DFT results

When Ti2Zr3Al in R32 is calculated with DFT (PBE), the mean density of states in a window of roughly ±0.4 eV centred on E_F is 1.183 states/eV per atom.
We ran DFT (PBEsol) on fcc iridium and found that its mean density of states in a window of roughly ±0.4 eV centred on E_F is 0.942 states/eV per atom, its Drude plasma energy ħω_p averaged over directions is 10.68 eV and its bulk resistivity × MFP, directional mean is 3.679 10⁻¹⁶ Ω m². In the lab, Ir (Fm-3m) shows a product of resistivity and mean free path of 3.8 10⁻¹⁶ Ω m² (film, 295 K, by Fuchs' model, Fuchs-Sondheimer fit of resistivity against thickness).